Q: What does AM05 give for L10 FeNi (space group P4/mmm) (remark: without LO-TO splitting)?
A: The maximum zone-center phonon frequency (no LO-TO splitting) is 309 cm-1.

Q: What does PBEsol+D3 give for orthorhombic SiSe2 (space group Ibam) (remark: doubtful: it relaxed to a cell whose proportions differ from the given one's by over 8%; without LO-TO splitting)?
A: The maximum zone-center phonon frequency (no LO-TO splitting) is 507 cm-1.
As measured, it has a highest zone-centre phonon of 515 cm⁻¹ (bulk chain structure of edge-sharing tetrahedra, Raman).

Task: estimate the DFT (LDA) result for PbSn (space group R3̄m, no. 166) (remark: without LO-TO splitting).
Answer: maximum zone-center phonon frequency (no LO-TO splitting) 95 cm-1

Task: estimate the MACE-MPA-0 (machine-learned potential) result for Pb₂HfRuO₆ (space group I4mm, no. 107) (remark: without LO-TO splitting).
Answer: maximum zone-center phonon frequency (no LO-TO splitting) 752 cm-1

Task: estimate the PET-OMAD-S (machine-learned potential) result for hcp Fe (space group P6₃/mmc, no. 194) (+3% uniaxial strain along [11-20]) (remark: without LO-TO splitting).
Answer: maximum zone-center phonon frequency (no LO-TO splitting) 305 cm-1

Q: What does MACE-MPA-0 (machine-learned potential) give for Hg2SSe (space group R3m) (on the lattice of Cd2SSe) (remark: without LO-TO splitting)?
A: The maximum zone-center phonon frequency (no LO-TO splitting) is 230 cm-1.

Task: estimate the DFT-PBEsol result for a sheet of InGaSe2 (+2% biaxial strain in its plane) (remark: without LO-TO splitting).
Answer: maximum zone-center phonon frequency (no LO-TO splitting) 264 cm-1

Task: estimate the PET-MAD-S 1.6 (machine-learned potential) result for Sn₂Si₅C₂Ge₅ (space group R3m, no. 160) (remark: without LO-TO splitting).
Answer: maximum zone-center phonon frequency (no LO-TO splitting) 756 cm-1

Q: What does DFT-PBEsol give for ScGaAl2N4 (space group P-42m) (remark: without LO-TO splitting)?
A: The maximum zone-center phonon frequency (no LO-TO splitting) is 700 cm-1.

Q: What does PET-OMAD-S (machine-learned potential) give for a sheet of GeBr2 (remark: without LO-TO splitting)?
A: The maximum zone-center phonon frequency (no LO-TO splitting) is 210 cm-1.

Task: estimate the DFT-PBE result for ZnSnPAs (space group Pmm2, no. 25) (remark: without LO-TO splitting).
Answer: maximum zone-center phonon frequency (no LO-TO splitting) 300 cm-1

Q: What does MACE-MPA-0 (machine-learned potential) give for t-ZrO₂ (+2.4% uniaxial strain along [001], other dimensions held) (remark: without LO-TO splitting)?
A: The maximum zone-center phonon frequency (no LO-TO splitting) is 596 cm-1.
Measurements on unstrained ZrO2 (tetragonal, P42/nmc) find a highest zone-centre phonon of 648 cm⁻¹ (powder, Raman spectroscopy).

Q: What does DFT-PBEsol give for half-Heusler MnPdSb (space group F-43m) (remark: without LO-TO splitting)?
A: The maximum zone-center phonon frequency (no LO-TO splitting) is 194 cm-1.

Q: What does DFT-PBEsol give for AgAu₂ (space group Immm, no. 71) (-3% biaxial strain in the (001) plane) (remark: without LO-TO splitting)?
A: The maximum zone-center phonon frequency (no LO-TO splitting) is 155 cm-1.

Q: What does CHGNet 0.3.0 (machine-learned potential) give for FeTe (space group Fm3̄m, no. 225) (remark: not the ground state; without LO-TO splitting)?
A: The maximum zone-center phonon frequency (no LO-TO splitting) is 84 cm-1.

Task: estimate the WC result for In2GaAlO6 (space group P-6m2) (remark: without LO-TO splitting).
Answer: maximum zone-center phonon frequency (no LO-TO splitting) 725 cm-1

Task: estimate the DFT-PBE result for BaLaGaO₄ (space group I4mm, no. 107) (-1.5% uniaxial strain along [001]) (remark: without LO-TO splitting).
Answer: maximum zone-center phonon frequency (no LO-TO splitting) 539 cm-1

Q: What does DFT-PBE give for Cu₂OSe (space group P4̄m2, no. 115) (remark: without LO-TO splitting)?
A: The maximum zone-center phonon frequency (no LO-TO splitting) is 429 cm-1.

Task: estimate the SevenNet-l3i5 (machine-learned potential) result for Sr₂ZrNbO₆ (space group P4/mmm, no. 123) (remark: without LO-TO splitting).
Answer: maximum zone-center phonon frequency (no LO-TO splitting) 662 cm-1

Q: What does MACE-MPA-0 (machine-learned potential) give for Cs₂AgGaF₆ (space group Fm3̄m, no. 225) (remark: without LO-TO splitting)?
A: The maximum zone-center phonon frequency (no LO-TO splitting) is 466 cm-1.

Task: estimate the DFT (LDA) result for B2 NiAl (remark: without LO-TO splitting).
Answer: maximum zone-center phonon frequency (no LO-TO splitting) 317 cm-1

Q: What does GFN1-xTB (tight binding) give for TiS₂ (space group P3̄m1, no. 164) (remark: doubtful: it relaxed to a cell whose proportions differ from the given one's by over 8%; without LO-TO splitting)?
A: The maximum zone-center phonon frequency (no LO-TO splitting) is 312 cm-1.

Task: estimate the MACE-MPA-0 (machine-learned potential) result for ScBi₂AlO₆ (space group R3, no. 146) (remark: without LO-TO splitting).
Answer: maximum zone-center phonon frequency (no LO-TO splitting) 631 cm-1

Q: What does MACE-MPA-0+D3(BJ) (machine-learned potential) give for a two-dimensional (2D) nanosheet of MoSe₂ (-0.5% biaxial strain in its plane) (remark: without LO-TO splitting)?
A: The maximum zone-center phonon frequency (no LO-TO splitting) is 340 cm-1.

Task: estimate the DFT-PBEsol result for Al4P3As (space group Pm) (remark: without LO-TO splitting).
Answer: maximum zone-center phonon frequency (no LO-TO splitting) 428 cm-1

Q: What does DFT (LDA) give for VSi (space group Fm3̄m, no. 225) (remark: without LO-TO splitting)?
A: The maximum zone-center phonon frequency (no LO-TO splitting) is 424 cm-1.

Task: estimate the r²SCAN+D3(BJ) result for WMoS₄ (space group P6̄m2, no. 187) (+0.5% uniaxial strain along [0001]) (remark: without LO-TO splitting).
Answer: maximum zone-center phonon frequency (no LO-TO splitting) 474 cm-1

Task: estimate the PET-OMAD-S (machine-learned potential) result for 3R-CuInO₂ (+2.25% biaxial strain in the (11-20) plane, other dimensions held) (remark: without LO-TO splitting).
Answer: maximum zone-center phonon frequency (no LO-TO splitting) 596 cm-1
As measured, unstrained CuInO2 (3-layer polytype, R-3m) has a highest zone-centre phonon of 678 cm⁻¹ (powder, Raman).

Q: What does DFT-r2SCAN give for MgZnSe₂ (space group R3̄m, no. 166) (remark: without LO-TO splitting)?
A: The maximum zone-center phonon frequency (no LO-TO splitting) is 274 cm-1.

Q: What does PET-MAD-S 1.6 (machine-learned potential) give for ZnO (-2% uniaxial strain along [11-20]) (remark: without LO-TO splitting)?
A: The maximum zone-center phonon frequency (no LO-TO splitting) is 548 cm-1.
In experiments on unstrained ZnO (P63mc), the highest zone-centre phonon is 551.7 cm⁻¹ (single crystal, 10 K, inelastic neutron scattering).

Task: estimate the revPBE+D3(BJ) result for InAlPAs (space group P3m1) (-0.8% biaxial strain in the (0001) plane) (remark: without LO-TO splitting).
Answer: maximum zone-center phonon frequency (no LO-TO splitting) 408 cm-1

Q: What does PET-OMAD-S (machine-learned potential) give for WSiAs (space group P4/nmm, no. 129) (on the lattice of NbSiAs) (remark: without LO-TO splitting)?
A: The maximum zone-center phonon frequency (no LO-TO splitting) is 446 cm-1.